GGA-PBEsol run on Ba2TiMoO6 [P4/mmm, no. 123], -1.2% strain applied along the [110] axis finished: electronic density of states near the Fermi level (within about 0.2 eV) = 0.251 states/eV per atom, energy difference ΔE with respect to the unstrained lattice = 1.739 meV atom⁻¹, uniaxial stress σ (positive in tension) = -3.394 GPa
GGA-PBE run on alpha-GaPO4 [P3121, no. 152], biaxially strained by -2.4% in the (0001) plane (remark: doubtful) finished: hole conductivity effective mass (directional harmonic mean) = 3.485 m_e
MS2 run on Na3LiI4 [P-43m, no. 215] finished: hole conductivity effective mass (directional harmonic mean) = 1.425 m_e
SevenNet-l3i5 (machine-learned potential) run on HfNb2VO8 [Cmmm, no. 65], +0.8% strain applied along the [001] axis finished: average volume per atom = 12.2 A^3/atom
r2SCAN+rVV10 run on rock-salt GeSe [Fm-3m, no. 225] finished: average volume per atom = 21.9 A^3/atom [measured: GeSe (Pnma): volume = 22.57 Å³/atom (diffraction)]
r²SCAN run on Pb2ZrTiO6 [P4/mmm, no. 123], pressure: 9 GPa finished: average volume per atom = 12.8 A^3/atom
CHGNet 0.3.0 (machine-learned potential) run on Li2VNbO6 [R-3, no. 148] finished: compression modulus = 138 GPa
TPSS run on Ge2HfTiO6 [Pmm2, no. 25] (remark: doubtful: it includes the strain energy of another functional's geometry) finished: formation energy from the elements = -2.29 eV/atom
WC run on TlFeO3 [R-3c, no. 167] finished: computed band gap = 0.00 eV
GGA-PBE run on MgVPCl [P4/mmm], on the lattice of MgVPBr (remark: doubtful) finished: electronic density of states near the Fermi level (within about 0.4 eV) = 0.715 states/eV per atom
mBJ run on ScBi2FeO6 [R3, no. 146], biaxially strained by +1% in the (0001) plane finished: net spin moment = 0.50 μ_B/atom
non-SCC DFTB (tight binding) run on α-quartz SiO2 finished: Hill-averaged shear modulus GH = 35.27 GPa, VRH-averaged elastic modulus E = 71.65 GPa, total energy with respect to the P3221 structure = 0.00 meV atom⁻¹, ν (Hill average) = 0.016, speed of sound (longitudinal, polycrystalline) = 5.148 km/s, vt (polycrystal) = 3.611 km/s [measured: shear modulus = 44.3 GPa (295 K, Voigt-Reuss-Hill average of measured elastic constants), Young's modulus = 76 GPa (quartz, single crystal, whisker, tensile along whisker axis), Poisson's ratio = 0.078 (α-quartz, 298 K, isotropic aggregate average from single-crystal elastic constants), longitudinal speed of sound = 5970 m/s (quartz, mean over crystal orientations), transverse speed of sound = 4.09 km/s (295 K, Voigt-Reuss-Hill average of measured elastic constants)]
r²SCAN run on CaNi2Ge2 [I4/mmm, no. 139] finished: average volume per atom = 16.4 A^3/atom
r²SCAN run on FeCo2NiB2 [Cm, no. 8], +3.6% shear, axes [010] and [100] finished: net spin moment = 0.89 μ_B/atom
MACE-MPA-0 (machine-learned potential) run on EuCdZnP2 [P3m1, no. 156] finished: Hill-averaged shear modulus GH = 30.56 GPa, VRH-averaged elastic modulus E = 78.68 GPa, elastic modulus C11 = 111.5 GPa, elastic modulus C12 = 40.52 GPa, elastic modulus C13 = 42.02 GPa, elastic modulus C33 = 86.47 GPa
GGA-PBEsol run on TaTiN2 [P-6, no. 174], (0001)-plane biaxial strain: +1.5%, cell clamped out of plane finished: electronic density of states near the Fermi level (within about 0.4 eV) = 0.368 states/eV per atom, energy difference ΔE with respect to the unstrained lattice = 9.716 meV atom⁻¹, ⟨σ∥⟩ (tension positive) = 9.522 GPa
r²SCAN run on Al3As2Sb [P3m1], +0.5% biaxial strain in the (10-10) plane finished: hole conductivity effective mass (directional harmonic mean) = 0.259 m_e, energy difference ΔE with respect to the unstrained lattice = 0.545 meV atom⁻¹, ⟨σ∥⟩ (tension positive) = 0.693 GPa
MACE-MPA-0 (machine-learned potential) run on IrCoSi2 [P21], -0.5% biaxial strain in the (001) plane finished: energy difference ΔE with respect to the unstrained lattice = 0.639 meV atom⁻¹, ⟨σ∥⟩ (tension positive) = -1.700 GPa
GGA-PBEsol run on SrTiN2 [P4/nmm, no. 129], pressure: 5 GPa (remark: without LO-TO splitting) finished: ω_max(Γ) = 837 1/cm
PET-OMAD-S (machine-learned potential) run on CoSbS [P213, no. 198], [001] axis strained by -1.5%, remaining dimensions unchanged finished: energy difference ΔE with respect to the unstrained lattice = 3.070 meV atom⁻¹, uniaxial stress σ (positive in tension) = -4.175 GPa
GGA-PBEsol run on SnGeO4 [Cmmm, no. 65], -1.2% strain applied along the [010] axis finished: energy difference ΔE with respect to the unstrained lattice = 2.139 meV atom⁻¹, uniaxial stress σ (positive in tension) = -5.082 GPa
MACE-MPA-0 (machine-learned potential) run on CdAl2O4 [Pnma, no. 62] finished: average volume per atom = 10.8 A^3/atom
PET-OMAD-S (machine-learned potential) run on zinc-blende CdTe, biaxially strained by -2.4% in the (001) plane finished: energy difference ΔE with respect to the unstrained lattice = 4.993 meV atom⁻¹, ⟨σ∥⟩ (tension positive) = -0.965 GPa
r²SCAN run on Ti4Co5Ni [P4/mmm, no. 123] finished: computed band gap = 0.00 eV